{"compound": "TlCuSe", "space_group": "P63/mmc", "method": "PET-MAD-S 1.6 (machine-learned potential)", "remark": "without LO-TO splitting", "highest Γ-point phonon frequency [cm^-1]": 210}
{"compound": "Ge3Bi2Se3Te3", "space_group": "R3m", "method": "rev-vdW-DF2", "E_form [eV atom⁻¹]": -0.22}
{"compound": "Ni6Pd2Sn3Sb", "space_group": "Pmm2", "method": "LDA", "average DOS within approximately ±0.4 eV of the Fermi level [states/eV per atom]": 0.644}
{"compound": "N", "space_group": "C2/m", "system": "at 1.5 GPa", "method": "r²SCAN+D3(BJ)", "theoretical minimum direct band gap [eV]": 7.530, "experiment": "N2 (Pa-3): optical gap 8.5 eV (film, 6 K, VUV absorption)"}
{"compound": "Mn2CuIn", "space_group": "F-43m", "method": "PBEsol", "density ρ [g/cm³]": 8.425, "nearest-neighbor distance averaged over all atoms [angstrom]": 2.642, "a-axis lattice constant [angstrom]": 6.102, "mean distance between the copper site and the 8 closest atoms [angstrom]": 2.642}
{"compound": "Pd3Au2Ga2", "space_group": "C2/m", "system": "-1% uniaxial strain along [001]", "method": "r2SCAN", "remark": "doubtful: the cells may differ in a second way, such as a distortion that only some of them made, so their differences needn't come from the stated change", "mean lateral strain ε_lat [%]": 1.067}
{"compound": "Sb4TeSe3Cl4", "space_group": "P3m1", "system": "-2.4% biaxial strain in the (0001) plane", "method": "DD-RSH-CAM", "theoretical Eg [eV]": 1.89}
{"compound": "NiCO3", "space_group": "R-3c", "method": "r2SCAN", "remark": "not the ground state", "net spin moment [μB/atom]": 0.40}